DFT results

cubic cadmium fluoride by HSEsol -> calculated Eg^dir 5.69 eV [expt.: smallest direct gap = 8.4 eV]
orpiment (arsenic(III) sulfide) in P21/c, cell and ions relaxed in r2SCAN+rVV10 by G₀W₀@PBE -> calculated Eg^dir 3.01 eV [expt.: As2S3 (phase not stated): smallest direct gap = 2.8 eV (single crystal, absorption)]
BaTi5O11 (barium pentatitanate) in P21/c by revPBE+D3 -> calculated Eg^dir 2.71 eV
Cu2ZnSiS4 (copper zinc silicon sulfide) in Pmn21, based on the r2SCAN crystal structure by LC-ωPBE -> calculated Eg^dir 7.62 eV [expt.: smallest direct gap = 3.32 eV (wurtz-stannite, 300 K)]
HgIn2S4 (mercury indium sulfide) in Fd-3m by revPBE+D3 -> calculated Eg^dir 0.90 eV [expt.: smallest direct gap = 1.75 eV (optical reflection)]
pseudobrookite magnesium dititanate, based on the r2SCAN crystal structure by HISS -> calculated Eg^dir 5.34 eV [expt.: band gap = 3.6 eV (298 K)]
Hg3Cs2S4 in Ibam, cell and ions relaxed in r2SCAN+rVV10 by LC-ωPBE -> calculated Eg^dir 7.88 eV [expt.: band gap = 2.8 eV]
alpha-Zn2BaAs2 in Pnma, based on the r2SCAN crystal structure by G₀W₀@r2SCAN -> calculated Eg^dir 0.95 eV
NaFeO2 in Pna21 by rev-vdW-DF2 -> calculated Eg^dir 1.56 eV
HgCl2 (mercury(II) chloride) in Pnma, cell and ions relaxed in r2SCAN+rVV10 by HSE06 with spin-orbit coupling -> calculated Eg^dir 4.12 eV [expt.: band gap = 4.4 eV]
CsSbS2 in P21/c by r2SCANh -> calculated Eg^dir 2.83 eV
YCd4O10B3 in Cm, based on the r2SCAN crystal structure by G₀W₀@HSE06 -> calculated Eg^dir 5.00 eV
InBa2SbSe5 in Cmc21, cell and ions relaxed in r2SCAN+rVV10 by B3LYP -> calculated Eg^dir 2.34 eV
NaBH4 (sodium borohydride) in P42/nmc by RPBE -> calculated Eg^dir 6.49 eV
alpha-aluminum oxide by PBE0 -> calculated Eg^dir 8.91 eV [expt.: band gap = 8.8 eV (α, 300 K)]
delafossite silver indium oxide in R-3m by r²SCAN -> calculated Eg^dir 1.48 eV [expt.: smallest direct gap = 3.0 eV (3-layer polytype, powder, diffuse reflectance)]
o-lithium borohydride by SCAN -> calculated Eg^dir 7.62 eV
BaZnOS (barium zinc oxysulfide) in Cmcm by r2SCAN+rVV10 -> calculated Eg^dir 2.99 eV
Hg6Cs2S7 in P42nm by rev-vdW-DF2 -> calculated Eg^dir 0.63 eV [expt.: band gap = 1.63 eV (single crystal, direct, undoped)]
CsSCN (cesium thiocyanate) in Pnma by HSE06 -> calculated Eg^dir 5.46 eV
zinc gallate spinel by PBE0 -> calculated Eg^dir 5.31 eV
Magnéli phase tetratitanium heptoxide by r²SCAN -> calculated Eg^dir 0.40 eV
ThOTe (thorium oxytelluride) in P4/nmm, based on the r2SCAN crystal structure by HISS (remark: it relaxed far from the starting structure) -> calculated Eg^dir 1.74 eV [expt.: optical gap = 1.45 eV (at an unstated temperature, by optical absorption, on a single crystal)]
NaCl-type barium selenide by r2SCAN+D4 -> calculated Eg^dir 2.58 eV [expt.: smallest direct gap = 3.66 eV (NaCl structure, 2 K, at X)]
B3 beryllium selenide, based on the r2SCAN crystal structure by G₀W₀@r2SCAN -> calculated Eg^dir 6.06 eV [expt.: smallest direct gap = 5.5 eV (zincblende, direct gap at zone centre)]
NaScSe2O6 in Pnma, based on the r2SCAN crystal structure by evGW0 -> calculated Eg^dir 6.97 eV [expt.: optical gap = 5.5 eV (298 K, UV-vis diffuse reflectance)]
chalcopyrite cadmium tin arsenide by HSE06+D3 -> calculated Eg^dir 0.42 eV [expt.: band gap = 0.26 eV]
Fe2LuO4 in R-3m by B3LYP -> calculated Eg^dir 1.62 eV [expt.: optical gap = 0.5 eV (roughly, the onset of charge transfer from Fe²⁺ to Fe³⁺, at an unstated temperature, from optical transmittance, on a single crystal)]
rhombohedral bismuth telluride by HSE06 -> calculated Eg^dir 1.17 eV [expt.: smallest direct gap = 0.18 eV]
alpha-dysprosium(III) sulfide, based on the r2SCAN crystal structure by LC-ωPBE (remark: 4f levels left out) -> calculated Eg^dir 6.14 eV [expt.: band gap = 1.77 eV (orthorhombic)]
BiSeI in Pnma, on the r2SCAN+rVV10 structure by QSGW -> calculated Eg^dir 2.64 eV [expt.: BiSeI (Pnma): smallest direct gap = 1.39 eV (film, room-temperature photoluminescence peak)]
double perovskite EuBa2SbO6 by HSEsol -> calculated Eg^dir 3.77 eV